Simulation summary

* CuInF<sub>4</sub> (C2/m): PET-OMat-S+D3(BJ) (machine-learned potential) volume 14.4 Å³/atom
* Zn<sub>3</sub>SeTe<sub>2</sub> (P3m1), +2% biaxial strain in the (0001) plane: SevenNet-0 (machine-learned potential) volume 28.2 Å³/atom
* hexagonal CdSe: Stillinger-Weber (force field) volume 27.7 Å³/atom [experiment: volume = 28.05 Å³/atom (diffraction)]
* ordered In<sub>0.6</sub>Al<sub>0.4</sub>N (Imm2): GGA-PBEsol volume 13.2 Å³/atom
* W<sub>3</sub>Ta<sub>3</sub>PtAg (Pmmm), -2.25% biaxial strain in the (001) plane: r²SCAN volume 16.2 Å³/atom
* GaAs: DFT-LDA volume 22.4 Å³/atom [experiment: volume = 22.59 Å³/atom (diffraction)]
* Ti<sub>2</sub>Pt<sub>2</sub>GeSi (Pmn2<sub>1</sub>), +0.5% uniaxial strain along [010]: GGA-PBEsol volume 15.0 Å³/atom
* HfSiO4 (C2): DFT-LDA volume 22.2 Å³/atom [experiment: HfSiO4 (I41/amd): volume = 10.73 Å³/atom (diffraction)]
* Al<sub>2</sub>Pt (P4/mmm): vdW-DF-C09 volume 17.8 Å³/atom [experiment: Al2Pt (Fm-3m): volume = 17.20 Å³/atom (diffraction)]
* PbGeF<sub>8</sub> (C2/m): r²SCAN+rVV10 volume 12.6 Å³/atom
* LiAgCuTe<sub>2</sub> (C2/m): GGA-PBEsol volume 25.3 Å³/atom
* Cs<sub>2</sub>TiF<sub>6</sub> (P-3m1), -2.4% uniaxial strain along [1-100]: PET-OMat-S+D3(BJ) (machine-learned potential) volume 18.7 Å³/atom [experiment: unstrained Cs2TiF6 (P-3m1): volume = 18.59 Å³/atom (295 K, diffraction)]
* MnSnBi (Fmmm), -2.25% biaxial strain in the (010) plane: DFT-LDA volume 20.4 Å³/atom
* SrSnO<sub>3</sub> (Imma): GGA-PBEsol volume 13.3 Å³/atom [experiment: SrSnO3 (Pnma): volume = 13.13 Å³/atom (diffraction)]
* pyrite-type PtBi2 (Pa-3): DFT-LDA volume 24.6 Å³/atom [experiment: volume = 25.08 Å³/atom (diffraction)]
* Mg<sub>2</sub>AsI (R3m), at 2 GPa: revTPSS volume 29.6 Å³/atom
* hcp Y (P6<sub>3</sub>/mmc), -0.75% uniaxial strain along [11-20]: r²SCAN volume 33.4 Å³/atom [experiment: unstrained Y (P63/mmc): volume = 33.01 Å³/atom (diffraction)]
* PbGe<sub>2</sub>S<sub>3</sub> (P-3m1): PET-MAD-S 1.6 (machine-learned potential) volume 22.2 Å³/atom
* InBiOF<sub>5</sub> (C2/m): SevenNet-0 (machine-learned potential) volume 15.5 Å³/atom
* ordered SnS<sub>0.5</sub>Se<sub>0.5</sub> (R-3m): DFT-LDA volume 24.4 Å³/atom
* La<sub>2</sub>Ag<sub>4</sub>ZnAl (R-3m): DFT-LDA volume 20.7 Å³/atom
* TaSbO<sub>5</sub> (I4mm): GGA-PBE volume 19.1 Å³/atom
* ordered Mg<sub>0.5</sub>Zn<sub>0.5</sub>O (P-6m2), -0.5% biaxial strain in the (10-10) plane: WC volume 11.2 Å³/atom
* AlInB<sub>2</sub>Sb<sub>4</sub> (P-4m2): GGA-PBE volume 25.2 Å³/atom